Simulation summary

PBEsol run on MgCdHF3 [Cmcm, orthorhombic] finished: enthalpy of formation = -2.08 eV/atom
PBEsol run on Sc12MnCoTe4 [P-62m, hexagonal], at p = 8 GPa finished: length of lattice vector a = 7.431 Å, c = 7.236 Å, volumetric mass density = 5.585 g/cc, mean nearest-neighbour distance = 2.731 Å, smallest first-neighbour distance of cobalt = 2.524 Å, maximum first-shell bond length around cobalt = 2.524 Å
PBEsol run on Sr2TiNbO6 [P4/mmm, tetragonal] finished: length of lattice vector a = 3.963 Å, c = 7.916 Å, volumetric mass density = 5.502 g/cc, mean nearest-neighbour distance = 2.124 Å, smallest first-neighbour distance of niobium = 1.982 Å, maximum first-shell bond length around niobium = 1.992 Å
PET-OMat-S (machine-learned potential) run on Ta2NbC3 [C2/m] finished: Voigt–Reuss–Hill shear modulus = 174.1 GPa, Young's modulus (Voigt–Reuss–Hill average) = 439.0 GPa
SevenNet-l3i5+D3(BJ) (machine-learned potential) run on MgSn5O6 [Cm, monoclinic], at p = 3 GPa finished: volume per atom = 15.9 Å^3/atom
PBE run on IrPd2Ni5Si8 [Pm], +1.5% uniaxial strain along [100] finished: volume per atom = 13.3 Å^3/atom
r2SCAN+D4 run on ZnI2 [P42/nmc, tetragonal] finished: electron band mass = 0.26 mₑ
PBE run on HfMnAl [Amm2] finished: total magnetic moment per atom = 0.00 μB/atom
MACE-MPA-0 (machine-learned potential) run on GeSi2N4 [Cc, monoclinic], under uniaxial strain of -3% in the [001] direction, other dimensions fixed finished: strain energy per atom = 14.40 meV per atom, axial stress under uniaxial loading (tensile positive) = -15.21 GPa
r2SCAN run on Pt3NiGeSi3 [Pm, monoclinic], -1% axial strain in the [100] direction finished: DOS within ~0.2 eV of E_F = 0.262 states/eV per atom
r2SCAN run on Hg [P6/mmm] finished: average electron speed at the Fermi level = 10.34 10⁵ m/s
HSE06@PBE run on ordered Ga0.4Al0.6Sb [Imm2, orthorhombic], under biaxial strain of -1.5% in the (100) plane finished: calculated minimum vertical band gap = 1.441 eV
MACE-MPA-0 (machine-learned potential) run on Fe3NiB2 [Fmm2, orthorhombic] finished: lowest zone-center optical phonon frequency (negative if imaginary) = 77.18 1/cm
r2SCAN run on HfZrNbN3 [I4mm, tetragonal], under biaxial strain of -2% in the (110) plane finished: length of lattice vector a = 3.161 Å, c = 13.36 Å, volumetric mass density = 10.07 g/cc, mean nearest-neighbour distance = 2.167 Å, smallest first-neighbour distance of niobium = 2.207 Å, maximum first-shell bond length around niobium = 2.294 Å
PET-OMAD-S+D3(BJ) (machine-learned potential) run on Cs2TeCl3Br3 [R3m, rhombohedral] (remark: without LO-TO splitting) finished: highest optical phonon frequency at Γ = 258 1/cm
SevenNet-0 (machine-learned potential) run on SnGeSi2O8 [Pm, monoclinic], under biaxial strain of +2% in the (010) plane finished: strain energy per atom = 8.799 meV per atom, average in-plane normal stress (+ tensile, − compressive) = 7.110 GPa
PBE run on NiFePBr, isolated sheet finished: DOS within ~0.2 eV of E_F = 0.624 states/eV per atom
PBE+D3(BJ) run on Ti2Se3Te [P3m1], on the lattice of Mo2Se3Te finished: mean nearest-neighbour distance = 2.561 Å, average nearest-neighbor distance at the 6-coordinate Ti site = 2.587 Å
PBEsol run on CsCl-type ZrRu finished: DOS within ~0.2 eV of E_F = 0.297 states/eV per atom, average electron speed at the Fermi level = 6.346 10⁵ m/s, free-carrier plasma energy averaged over all directions = 4.943 eV, ρ_0λ averaged over transport directions = 15.84 10⁻¹⁶ Ω m²
PBEsol run on Te-I, under biaxial strain of +1% in the (0001) plane (remark: without LO-TO splitting) finished: highest optical phonon frequency at Γ = 127 1/cm [experiment: unstrained Te (P3221): highest zone-centre phonon 142 cm⁻¹ (Raman)]
vdW-DF-C09 run on bulk Janus 3R-MoSSe finished: volume per atom = 18.6 Å^3/atom
PBEsol run on ordered Sn0.125Si0.875 [P-4m2, tetragonal], constrained to the GeSi7 lattice (remark: doubtful: the gap is so narrow that the bands may be crossed or inverted) finished: calculated band gap = 0.03 eV
RPBE run on ScInAl2O6 [R3, rhombohedral], (11-20) in-plane biaxial strain of +2%, no out-of-plane cell relaxation finished: strain energy per atom = 9.042 meV per atom, average in-plane normal stress (+ tensile, − compressive) = 6.593 GPa
PET-MAD-S 1.6+D3(BJ) (machine-learned potential) run on SnSSe [P-3m1], +1.5% biaxial strain in the (0001) plane finished: lowest zone-center optical phonon frequency (negative if imaginary) = 26.65 1/cm